| crystal | symmetry | case | theory | remark | result | observed |
|---|---|---|---|---|---|---|
| tetragonal AgS₂Sc | No. 122 | - | r²SCAN | - | calculated bandgap energy 2.02 eV | - |
| monoclinic GaIn₃S₂Se₂ | No. 6 | - | GGA-PBEsol | - | average bond length from Se to its 3 closest atoms 2.609 Å | - |
| monoclinic MnPtS₂Se₂ | No. 8 | superlattice period 1 + 1 | r2SCAN+rVV10 | - | maximum local spin moment 3.351 Bohr magnetons | - |
| orthorhombic As₃Ga₂In₂P | No. 25 | - | HSE | - | crystallographic density Dx 5.185 g/cm^3; mean NN distance 2.485 Å; a-axis lattice constant 4.118 Å; unit cell dimension b 8.262 Å; cell length c 5.881 Å; average bond length from In to its 4 closest atoms 2.600 Å | - |
| orthorhombic CdHgSe₂Sn₂ | No. 49 | superlattice period 1 + 1 | PBEsol+D3(BJ) | doubtful: it includes the strain energy of another functional's geometry | E_form -0.21 eV atom⁻¹ | - |
| monoclinic Mg₃SSeTe₂Zn | No. 6 | superlattice period 2 + 2 | HSE | - | average bond length from Se to its 4 closest atoms 2.581 Å; average bond length from S to its 4 closest atoms 2.488 Å | - |
| hexagonal CoCrGe | No. 194 | - | LDA | - | E_form -0.10 eV atom⁻¹ | - |
| orthorhombic AgAs₂CuS₂ | No. 26 | superlattice period 1 + 1 | GGA-PBEsol | - | mean atomic volume 20.8 A^3/atom | - |
| L12 PbPt₃ | - | - | GGA-PBEsol | - | mean atomic volume 16.8 A^3/atom | volume 16.71 Å³/atom (diffraction) |
| cubic Ag₃Pt | No. 221 | - | r²SCAN | doubtful: two programs disagree under PBEsol | refractive index at 193 nm 1.143 | - |
| MnSeTe | - | free-standing 2D crystal, double layer, interlayer rotation 180°, Se–Se eclipsed across the interface | HSE03 | doubtful | E_vac − EF 4.84 eV | - |
| orthorhombic LaNbO₄ | No. 36 | - | HSE | - | calculated bandgap energy 4.51 eV | LaNbO4 (C2/c): optical gap 4.35 eV (from a fit that allows for excitons, at an unstated temperature, by diffuse reflectance, on a powder) |
| ZrTiSi2 | Pmn21 | - | LAK | doubtful: it includes the strain energy of another functional's geometry | E_form -0.79 eV atom⁻¹ | - |
| HfVSe4 | P-3m1 | 2 + 2 superlattice | HSE06+D3(BJ) | - | calculated bandgap energy 0.00 eV | - |
| S₂SnZn | - | free-standing 2D crystal | HSE | doubtful: it includes the strain energy of another functional's geometry | E_form -0.51 eV atom⁻¹ | - |
| monoclinic MoS₆Se₂SnTa₂ | No. 6 | superlattice period 1 + 1 | rev-vdW-DF2 | - | calculated bandgap energy 0.00 eV | - |
| LaCeAu2Sb2Bi2 | Pmm2 | 1 + 1 superlattice | GGA-PBEsol | - | mean atomic volume 25.4 A^3/atom | - |
| quaternary Heusler CoFeGaMn | - | superlattice period 1 + 1 | GGA-PBEsol | doubtful: two programs disagree under PBEsol | refractive index at 589 nm 4.176; extinction coefficient κ (λ = 589 nm) 4.232; extinction coefficient κ (λ = 193 nm) 1.615 | - |
| rhombohedral CuNi₅Sb₂ | No. 166 | - | r2SCAN+rVV10 | - | E_form -0.08 eV atom⁻¹ | - |
| trigonal Ag₂LiP₂Yb | No. 164 | - | GGA-PBEsol | - | E_form -0.62 eV atom⁻¹ | - |
| tetragonal AlNbRu₂ | No. 123 | - | r²SCAN | - | E_form -0.68 eV atom⁻¹ | - |
| trigonal GeNiPdPt₂Si | No. 156 | superlattice period 3 + 3 | MACE-MPA-0 (machine-learned potential) | - | E_form -0.46 eV atom⁻¹ | - |
| cubic SiV₃ | - | - | PET-OMAD-S (machine-learned potential) | - | mean atomic volume 12.5 A^3/atom | volume 13.30 Å³/atom (diffraction) |
| tetragonal AmBrO | No. 129 | - | LDA+U | - | maximum local spin moment 6.099 Bohr magnetons | - |
| VCr2 | I4/mmm | - | r²SCAN | - | density of electronic states g(E) within roughly 0.4 eV on either side of the Fermi level 0.601 states/eV per atom | - |
| Zn2Cd2SeTe3 | R3m | 4 + 4 superlattice | HSE | - | calculated bandgap energy 1.22 eV | - |
| CeZrS4 | P4/mmm | 1 + 1 superlattice | LAK | - | strong optical absorption onset E_onset at 10 μm⁻¹ 1.471 eV; 589 nm reflectivity 37.47 %; refractive index at 589 nm 3.286; extinction coefficient κ (λ = 589 nm) 1.627; refractive index at 193 nm 2.105; extinction coefficient κ (λ = 193 nm) 1.305 | - |
| Zr2PdAuGa2 | P-3m1 | 2 + 2 superlattice | LDA | - | E_form -0.74 eV atom⁻¹ | - |
| orthorhombic Co₂FeGe₂Mn | No. 26 | superlattice period 1 + 1 | r²SCAN | - | calculated bandgap energy 0.00 eV | - |
| CoPdNi2 | R-3m | - | SevenNet-l3i5 (machine-learned potential) | - | mean atomic volume 12.1 A^3/atom | - |
| tetragonal HfInN₂ | No. 129 | superlattice period 2 + 2 | GGA-PBEsol | - | density of electronic states g(E) within roughly 0.4 eV on either side of the Fermi level 0.206 states/eV per atom | - |
| orthorhombic Al₄CuIr | No. 59 | superlattice period 2 + 2 | HSE12s | - | calculated bandgap energy 0.00 eV | - |